First-principles data

Crystal; Space group; System; Functional; Remark; Result; experiment
CeAg2Si2; No. 139; -; GGA-PBEsol; -; max. atomic spin moment ms 0.560 μB; ordered moment = 0.93 μB (for Ce)
Pb2HfNbO6; No. 225; -; r2SCAN meta-GGA; -; "cell length a 8.179 Å; density 9.491 g cm⁻³; mean nearest-neighbour distance 2.198 Å"; -
Ga5InN6; No. 146; -; GGA-PBEsol; -; calculated bandgap energy 1.36 eV; -
GaAl2BN4; No. 6; -; GGA-PBE; -; calculated bandgap energy 3.55 eV; -
As4Se4BrClI2; -; two-dimensional (2D) nanosheet, uniaxial strain of +0.75% parallel to the shortest primitive vector; GGA-PBEsol; -; "cell length a 3.846 Å; b 9.773 Å; mean nearest-neighbour distance 2.558 Å; height difference Δz between the highest and lowest atoms 6.964 Å; shortest Se–neighbor distance in the first coordination shell 2.419 Å; maximum first-shell bond length around selenium 2.654 Å"; -
YAlN2; P4/mmm; -; GGA-PBEsol; without LO-TO splitting; highest Γ-point phonon frequency 609 cm⁻¹; -
LiYVO4; No. 129; -; PBE+U; -; max. atomic spin moment ms 0.980 μB; -
MgSc2V2Cd; No. 65; biaxially strained by +1.6% in the (001) plane; MACE-MPA-0 (machine-learned potential); -; volume 19.9 Å³/atom; -
Zr3Si3N8; No. 174; lattice parameters set to Ge3Si3N8 values; HSE06@PBE; -; calculated bandgap energy 2.15 eV; -
KCuVN2; P-4m2; -; DFT-LDA; -; "electronic density of states near the Fermi level (within about 0.2 eV) 0.483 states/eV per atom; max. atomic spin moment ms 0.064 μB; spin polarization around the Fermi energy -3.05 %"; -
LaPt2GePb; No. 25; -; GGA-PBEsol; -; volume 21.4 Å³/atom; -
galena (PbS); Fm-3m; -; DFT-LDA; -; volume 24.8 Å³/atom; volume = 25.91 Å³/atom (150 K, diffraction)
FeSi-type RhSn; -; uniaxial strain ε = -1% along [110]; rSCAN; doubtful; electronic density of states near the Fermi level (within about 0.2 eV) 0.229 states/eV per atom; -
Hf3ZrO8; No. 115; (100) plane strained biaxially by +2%, remaining dimensions unchanged; GGA-PBE; -; conduction-band effective mass 1.11 m_0; -
MnCo; No. 123; biaxially strained by -2% in the (110) plane; GGA-PBEsol; -; magnetic moment per atom 0.40 μB/atom; -
Ga6Se5S; No. 8; -; r2SCAN+D4; doubtful: it includes the strain energy of another functional's geometry; formation energy from the elements -0.70 eV atom⁻¹; -
Hf4WC5; No. 166; uniaxial strain ε = +0.8% along [0001]; GGA-PBEsol; -; average Poisson strain -0.187 %; -
Co3RuSi4; No. 146; -; optB88-vdW; doubtful: it includes the strain energy of another functional's geometry; formation energy from the elements -0.45 eV atom⁻¹; -
δ3-MoN; -; biaxially strained by +1% in the (0001) plane; GGA-PBE; -; ε⊥ (normal to the (0001) plane) -0.576 %; -
ZnC2Se2; No. 7; under 8 GPa; GGA-PBEsol; -; "maximum first-shell bond length around selenium 2.041 Å; volumetric strain -9.472 %"; -
AlB3N4; No. 12; under 6 GPa; r2SCAN+D3(BJ); -; "cell length a 24.15 Å; b 2.581 Å; length of lattice vector c 4.430 Å; density 2.778 g cm⁻³; mean nearest-neighbour distance 1.486 Å; shortest B–neighbor distance in the first coordination shell 1.366 Å"; -
MnTiO3-II; -; under 4 GPa; r2SCAN meta-GGA; doubtful; mh* (harmonic average over directions) 4.524 m_0; -
Ru4Ir; No. 164; -; GGA-PBE; -; electronic density of states near the Fermi level (within about 0.2 eV) 0.840 states/eV per atom; -
Sn4C3Ge; No. 38; -; GGA-PBE; -; volume 19.5 Å³/atom; -
TiTaMo6; No. 123; under 6 GPa; DFT-LDA; -; electronic density of states near the Fermi level (within about 0.2 eV) 0.573 states/eV per atom; -
SnMgO2; No. 99; -; MACE-MPA-0 (machine-learned potential); doubtful: it includes the strain energy of another functional's geometry; formation energy from the elements -1.89 eV atom⁻¹; -
Ge5SiC2; No. 160; biaxially strained by -2% in the (0001) plane; r2SCAN meta-GGA; -; electronic density of states near the Fermi level (within about 0.2 eV) 0.129 states/eV per atom; -
zinc-blende SiGe; F-43m; -; r2SCAN meta-GGA; -; bulk modulus K 85 GPa; -
cubic diamond (C); -; biaxially strained by +1% in the (111) plane; r2SCAN+D3(BJ); without LO-TO splitting; highest Γ-point phonon frequency 1327 cm⁻¹; unstrained C (diamond, Fd-3m): highest zone-centre phonon = 1332.3 cm⁻¹ (triply degenerate, only first-order mode, Raman)
Lu3ScAg4; No. 229; lattice parameters set to ScCd3Ag4 values; vdW-DF2; -; D(EF) 0.624 states/eV per atom; -
TiNbO4; I-4m2; -; rSCAN; -; magnetic moment per atom 0.11 μB/atom; -
Mn2CoNi; Pmmm; +2% biaxial strain in the (001) plane; MEAM (force field); -; "strain energy 7.551 meV/atom; ⟨σ∥⟩ (tension positive) 5.167 GPa"; -